Calculated properties

When cubic Ag7 In1 (space group Fm-3m, #225) is calculated with r²SCAN (remark: metallic, and in good metals electrons carry most of the heat), the electronic heat conductivity λe at 300 K by the Wiedemann–Franz–Lorenz law is 170 W/m·K, the Pugh's ratio B/G is 3.35, the longitudinal sound velocity is 3.71 km/s, the vt is 1.71 km/s, the vm is 1.93 km/s, the TD is 220 K and the minimal lattice thermal conductivity (k_min) is 0.58 W/m·K.
When V4Mo3 (space group R-3m) is calculated with r²SCAN (remark: metallic, and in good metals electrons carry most of the heat), the electronic heat conductivity λe at 300 K by the Wiedemann–Franz–Lorenz law is 53 W/m·K, the Pugh's ratio B/G is 4.27, the longitudinal sound velocity is 6.03 km/s, the vt is 2.55 km/s, the vm is 2.88 km/s, the TD is 355 K and the minimal lattice thermal conductivity (k_min) is 1.1 W/m·K.
When cubic Ge6 Ho4 Rh7 (space group Im-3m, #229) is calculated with r²SCAN (remark: metallic, and in good metals electrons carry most of the heat), the electronic heat conductivity λe at 300 K by the Wiedemann–Franz–Lorenz law is 14 W/m·K, the Pugh's ratio B/G is 1.73, the longitudinal sound velocity is 5.03 km/s, the vt is 2.87 km/s, the vm is 3.19 km/s, the TD is 370 K and the minimal lattice thermal conductivity (k_min) is 0.91 W/m·K.
When orthorhombic B4 Mn2 Mo1 (space group Immm, #71) is calculated with r²SCAN (remark: metallic, and in good metals electrons carry most of the heat), the κe at 300 K (Wiedemann–Franz, PBEsol) is 56 W/m·K, the Pugh's ratio B/G is 1.27, the longitudinal sound velocity is 8.78 km/s, the vt is 5.45 km/s, the vm is 6.01 km/s, the TD is 875 K and the minimal lattice thermal conductivity (k_min) is 2.6 W/m·K.
We ran r²SCAN on hexagonal O1 Sc3 (space group P6₃22, #182) (remark: metallic, and in good metals electrons carry most of the heat) and found that its electronic heat conductivity λe at 300 K by the Wiedemann–Franz–Lorenz law is 6.9 W/m·K, its Pugh's ratio B/G is 1.78, its longitudinal sound velocity is 6.72 km/s, its vt is 3.80 km/s, its vm is 4.23 km/s, its TD is 483 K and its minimal lattice thermal conductivity (k_min) is 1.2 W/m·K.
When SrAu2Si2 (space group I4/mmm) is calculated with r²SCAN (remark: metallic, and in good metals electrons carry most of the heat), the electronic heat conductivity λe at 300 K by the Wiedemann–Franz–Lorenz law is 44 W/m·K, the Pugh's ratio B/G is 2.13, the longitudinal sound velocity is 4.16 km/s, the vt is 2.23 km/s, the vm is 2.49 km/s, the TD is 274 K and the minimal lattice thermal conductivity (k_min) is 0.65 W/m·K.
When Co2Ga2Ge (space group P-3m1) is calculated with r²SCAN (remark: metallic, and in good metals electrons carry most of the heat), the electronic heat conductivity λe at 300 K by the Wiedemann–Franz–Lorenz law is 56 W/m·K, the Pugh's ratio B/G is 2.01, the longitudinal sound velocity is 5.75 km/s, the vt is 3.15 km/s, the vm is 3.51 km/s, the TD is 441 K and the minimal lattice thermal conductivity (k_min) is 1.2 W/m·K.
Experiment gives Rh0.75Ru0.25 (alloy, Fm-3m) a Debye temperature of 396.9 K (calorimetric, from 1.4 to 4.2 K data, low-temperature specific heat). We ran r²SCAN on RuRh3 (space group P4/mmm) (remark: metallic, and in good metals electrons carry most of the heat) and found that its electronic heat conductivity λe at 300 K by the Wiedemann–Franz–Lorenz law is 95 W/m·K, its Pugh's ratio B/G is 1.66, its longitudinal sound velocity is 6.55 km/s, its vt is 3.78 km/s, its vm is 4.20 km/s, its TD is 523 K and its minimal lattice thermal conductivity (k_min) is 1.4 W/m·K.
When orthorhombic Rh1 Si1 Ti1 (space group Pnma, #62) is calculated with r²SCAN (remark: metallic, and in good metals electrons carry most of the heat), the electronic heat conductivity λe at 300 K by the Wiedemann–Franz–Lorenz law is 6.4 W/m·K, the Pugh's ratio B/G is 2.05, the longitudinal sound velocity is 6.95 km/s, the vt is 3.78 km/s, the vm is 4.21 km/s, the TD is 516 K and the minimal lattice thermal conductivity (k_min) is 1.4 W/m·K.
We ran r²SCAN on tetragonal Al1 Mg1 Zr2 (space group P4/mmm, #123) (remark: metallic, and in good metals electrons carry most of the heat) and found that its electronic heat conductivity λe at 300 K by the Wiedemann–Franz–Lorenz law is 21 W/m·K, its Pugh's ratio B/G is 2.12, its longitudinal sound velocity is 5.34 km/s, its vt is 2.88 km/s, its vm is 3.21 km/s, its TD is 347 K and its minimal lattice thermal conductivity (k_min) is 0.81 W/m·K.
When tetragonal Ba1 Ga1 Mg1 Sn2 (space group I-4m2, #119) is calculated with r²SCAN (remark: metallic, and in good metals electrons carry most of the heat), the κe at 300 K (Wiedemann–Franz, PBEsol) is 13 W/m·K, the Pugh's ratio B/G is 3.60, the longitudinal sound velocity is 3.20 km/s, the vt is 1.44 km/s, the vm is 1.62 km/s, the TD is 158 K and the minimal lattice thermal conductivity (k_min) is 0.36 W/m·K.
When Nb6VIn (space group Pm-3) is calculated with r²SCAN (remark: metallic, and in good metals electrons carry most of the heat), the electronic heat conductivity λe at 300 K by the Wiedemann–Franz–Lorenz law is 10 W/m·K, the Pugh's ratio B/G is 2.49, the longitudinal sound velocity is 5.53 km/s, the vt is 2.83 km/s, the vm is 3.17 km/s, the TD is 360 K and the minimal lattice thermal conductivity (k_min) is 0.91 W/m·K.
When orthorhombic B4 Nb3 Ti1 (space group Pmm2, #25) is calculated with r²SCAN (remark: metallic, and in good metals electrons carry most of the heat), the electronic heat conductivity λe at 300 K by the Wiedemann–Franz–Lorenz law is 50 W/m·K, the Pugh's ratio B/G is 1.26, the longitudinal sound velocity is 8.82 km/s, the vt is 5.48 km/s, the vm is 6.04 km/s, the TD is 803 K and the minimal lattice thermal conductivity (k_min) is 2.2 W/m·K.
In the lab, Fe1 Ni3 (phase not stated) shows a Debye temperature of 400 K (calorimetric, approximate value, specific heat). When orthorhombic Fe1 Ni3 (space group Pmmn, #59) is calculated with r²SCAN (remark: metallic, and in good metals electrons carry most of the heat), the κe at 300 K (Wiedemann–Franz, PBEsol) is 270 W/m·K, the Pugh's ratio B/G is 2.16, the longitudinal sound velocity is 6.17 km/s, the vt is 3.30 km/s, the vm is 3.69 km/s, the TD is 496 K and the minimal lattice thermal conductivity (k_min) is 1.5 W/m·K.
We ran r²SCAN on orthorhombic Ga1 Mg1 Ni1 Ru1 (space group Pmmm, #47) (remark: metallic, and in good metals electrons carry most of the heat) and found that its electronic heat conductivity λe at 300 K by the Wiedemann–Franz–Lorenz law is 78 W/m·K, its Pugh's ratio B/G is 1.81, its longitudinal sound velocity is 5.90 km/s, its vt is 3.33 km/s, its vm is 3.70 km/s, its TD is 465 K and its minimal lattice thermal conductivity (k_min) is 1.2 W/m·K.
When orthorhombic Ga2 In1 Sr1 Zn1 (space group Imm2, #44) is calculated with r²SCAN (remark: metallic, and in good metals electrons carry most of the heat), the electronic heat conductivity λe at 300 K by the Wiedemann–Franz–Lorenz law is 49 W/m·K, the Pugh's ratio B/G is 1.57, the longitudinal sound velocity is 4.07 km/s, the vt is 2.39 km/s, the vm is 2.65 km/s, the TD is 281 K and the minimal lattice thermal conductivity (k_min) is 0.62 W/m·K.
When Ti2NbC2 (space group C2/c) is calculated with r²SCAN (remark: metallic, and in good metals electrons carry most of the heat), the electronic heat conductivity λe at 300 K by the Wiedemann–Franz–Lorenz law is 27 W/m·K, the Pugh's ratio B/G is 1.51, the longitudinal sound velocity is 8.06 km/s, the vt is 4.77 km/s, the vm is 5.29 km/s, the TD is 678 K and the minimal lattice thermal conductivity (k_min) is 1.8 W/m·K.
In the lab, Cu2 Mg1 (Fd-3m) shows a Debye temperature of 336 K (C15, from elastic constants). When cubic Cu2 Mg1 (space group Fd-3m, #227) is calculated with r²SCAN (remark: metallic, and in good metals electrons carry most of the heat), the electronic heat conductivity λe at 300 K by the Wiedemann–Franz–Lorenz law is 160 W/m·K, the Pugh's ratio B/G is 3.18, the longitudinal sound velocity is 4.97 km/s, the vt is 2.34 km/s, the vm is 2.63 km/s, the TD is 325 K and the minimal lattice thermal conductivity (k_min) is 0.92 W/m·K.
When tetragonal Ga1 Ni6 Ta1 (space group P4/mmm, #123) is calculated with r²SCAN (remark: metallic, and in good metals electrons carry most of the heat), the electronic heat conductivity λe at 300 K by the Wiedemann–Franz–Lorenz law is 42 W/m·K, the Pugh's ratio B/G is 2.08, the longitudinal sound velocity is 5.80 km/s, the vt is 3.14 km/s, the vm is 3.50 km/s, the TD is 462 K and the minimal lattice thermal conductivity (k_min) is 1.3 W/m·K.
We ran r²SCAN on orthorhombic Ni1 P1 (space group Cmc2₁, #36) (remark: metallic, and in good metals electrons carry most of the heat) and found that its electronic heat conductivity λe at 300 K by the Wiedemann–Franz–Lorenz law is 15 W/m·K, its Pugh's ratio B/G is 2.19, its longitudinal sound velocity is 6.76 km/s, its vt is 3.60 km/s, its vm is 4.03 km/s, its TD is 520 K and its minimal lattice thermal conductivity (k_min) is 1.5 W/m·K.
We ran r²SCAN on MAX-phase Nb₂GeC (remark: metallic, and in good metals electrons carry most of the heat) and found that its electronic heat conductivity λe at 300 K by the Wiedemann–Franz–Lorenz law is 37 W/m·K, its Pugh's ratio B/G is 1.91, its longitudinal sound velocity is 6.69 km/s, its vt is 3.72 km/s, its vm is 4.14 km/s, its TD is 507 K and its minimal lattice thermal conductivity (k_min) is 1.3 W/m·K.
We ran r²SCAN on CoNi2ZnN (space group P4/mmm) (remark: metallic, and in good metals electrons carry most of the heat) and found that its κe at 300 K (Wiedemann–Franz, PBEsol) is 16 W/m·K, its Pugh's ratio B/G is 2.28, its longitudinal sound velocity is 6.38 km/s, its vt is 3.36 km/s, its vm is 3.75 km/s, its TD is 512 K and its minimal lattice thermal conductivity (k_min) is 1.5 W/m·K.
In experiments on V2AlC (P63/mmc), the longitudinal speed of sound is 7.989 km/s (polycrystal, ultrasonic speeds of sound), the transverse speed of sound is 4913 m/s (211 MAX phase) and the Debye temperature is 696 K (polycrystal, from elastic constants, ultrasonic speeds of sound). We ran r²SCAN on V2AlC MAX phase (space group P63/mmc) (remark: metallic, and in good metals electrons carry most of the heat) and found that its electronic heat conductivity λe at 300 K by the Wiedemann–Franz–Lorenz law is 40 W/m·K, its Pugh's ratio B/G is 1.34, its longitudinal sound velocity is 8.66 km/s, its vt is 5.29 km/s, its vm is 5.84 km/s, its TD is 764 K and its minimal lattice thermal conductivity (k_min) is 2.1 W/m·K.
We ran r²SCAN on tetragonal Ba1 Ga1 Mg2 Zn1 (space group I4mm, #107) (remark: metallic, and in good metals electrons carry most of the heat) and found that its electronic heat conductivity λe at 300 K by the Wiedemann–Franz–Lorenz law is 26 W/m·K, its Pugh's ratio B/G is 1.66, its longitudinal sound velocity is 4.08 km/s, its vt is 2.36 km/s, its vm is 2.62 km/s, its TD is 264 K and its minimal lattice thermal conductivity (k_min) is 0.56 W/m·K.
We ran r²SCAN on Ca3AuIn3Ge2 (space group P-62m) (remark: metallic, and in good metals electrons carry most of the heat) and found that its electronic heat conductivity λe at 300 K by the Wiedemann–Franz–Lorenz law is 31 W/m·K, its Pugh's ratio B/G is 1.43, its longitudinal sound velocity is 4.24 km/s, its vt is 2.55 km/s, its vm is 2.82 km/s, its TD is 293 K and its minimal lattice thermal conductivity (k_min) is 0.63 W/m·K.
When tetragonal B1 Co1 Sr1 (space group P4/nmm, #129) is calculated with r2SCAN+rVV10 (remark: metallic, and in good metals electrons carry most of the heat), the electronic part of the thermal conductivity (WF law, r2SCAN, 300 K) is 39 W/m·K, the Pugh's ratio B/G is 1.87, the longitudinal sound velocity is 4.70 km/s, the vt is 2.63 km/s, the vm is 2.92 km/s, the TD is 325 K and the minimal lattice thermal conductivity (k_min) is 0.77 W/m·K.
When hexagonal C2 In1 S1 Zr4 (space group P-6m2, #187) is calculated with r²SCAN (remark: metallic, and in good metals electrons carry most of the heat), the electronic heat conductivity λe at 300 K by the Wiedemann–Franz–Lorenz law is 36 W/m·K, the Pugh's ratio B/G is 1.40, the longitudinal sound velocity is 6.55 km/s, the vt is 3.96 km/s, the vm is 4.37 km/s, the TD is 507 K and the minimal lattice thermal conductivity (k_min) is 1.2 W/m·K.
We ran r²SCAN on tetragonal Cu1 In3 Pd4 (space group P4/mmm, #123) (remark: metallic, and in good metals electrons carry most of the heat) and found that its electronic heat conductivity λe at 300 K by the Wiedemann–Franz–Lorenz law is 85 W/m·K, its Pugh's ratio B/G is 4.29, its longitudinal sound velocity is 4.20 km/s, its vt is 1.77 km/s, its vm is 2.00 km/s, its TD is 235 K and its minimal lattice thermal conductivity (k_min) is 0.67 W/m·K.
When tetragonal As3 Se1 Zr2 (space group P4mm, #99) is calculated with r²SCAN (remark: metallic, and in good metals electrons carry most of the heat), the electronic heat conductivity λe at 300 K by the Wiedemann–Franz–Lorenz law is 35 W/m·K, the Pugh's ratio B/G is 1.81, the longitudinal sound velocity is 5.41 km/s, the vt is 3.05 km/s, the vm is 3.40 km/s, the TD is 375 K and the minimal lattice thermal conductivity (k_min) is 0.88 W/m·K.
We ran r²SCAN on tetragonal Mg1 Sc1 Sn2 (space group P4/mmm, #123) (remark: metallic, and in good metals electrons carry most of the heat) and found that its κe at 300 K (Wiedemann–Franz, PBEsol) is 37 W/m·K, its Pugh's ratio B/G is 4.23, its longitudinal sound velocity is 3.88 km/s, its vt is 1.65 km/s, its vm is 1.86 km/s, its TD is 196 K and its minimal lattice thermal conductivity (k_min) is 0.50 W/m·K.
We ran r²SCAN on NbPd6Ga (space group P4/mmm) (remark: metallic, and in good metals electrons carry most of the heat) and found that its κe at 300 K (Wiedemann–Franz, PBEsol) is 28 W/m·K, its Pugh's ratio B/G is 2.36, its longitudinal sound velocity is 5.21 km/s, its vt is 2.71 km/s, its vm is 3.03 km/s, its TD is 366 K and its minimal lattice thermal conductivity (k_min) is 0.97 W/m·K.
We ran r²SCAN on Heusler YAu₂In (remark: metallic, and in good metals electrons carry most of the heat) and found that its electronic heat conductivity λe at 300 K by the Wiedemann–Franz–Lorenz law is 35 W/m·K, its Pugh's ratio B/G is 4.50, its longitudinal sound velocity is 3.33 km/s, its vt is 1.38 km/s, its vm is 1.56 km/s, its TD is 169 K and its minimal lattice thermal conductivity (k_min) is 0.45 W/m·K.